Calculated properties

Crystal, Space group, Functional, Volume [Å^3/atom], observed
RhVO4, Cc, r2SCAN, 10.3, -
C₁₂As₄N₁₂BrF₃₁, #1, HSE06+D3, 13.9, -
NaMgAl13Te20, P1, r²SCAN+rVV10, 31.7, -
LuBiO₂, #166, r2SCAN, 17.5, -
VRu₃, #12, r2SCAN, 13.5, -
Mg3Si4H4Br6, P-3m1, r²SCAN+rVV10, 21.8, -
LiBiO₃ (lithium bismuthate), #12, HSE06, 12.8, -
Y₃Ru, #62, r2SCAN, 26.9, -
BaV₄C₄, #111, r2SCAN, 14.3, -
LiLa3Mg2Ag3As6, R3, r2SCAN, 23.6, -
TmI3, Cmcm, r²SCAN+rVV10, 37.8, -
ZrCl₂ (zirconium(II) chloride), #194, HSE06+D3, 20.4, ZrCl2 (R3m): volume = 21.33 Å³/atom (diffraction)
NbAs₂ (niobium diarsenide), #12, r2SCAN, 18.2, "volume = 18.01 Å³/atom (295 K, diffraction)"
Ta₄CdC₂, #194, r2SCAN, 14.8, -
Y₃AsSe₃, #221, r2SCAN, 27.1, -
CsTi₂W₇Si₁₈N₃₆, #187, r2SCAN, 13.4, -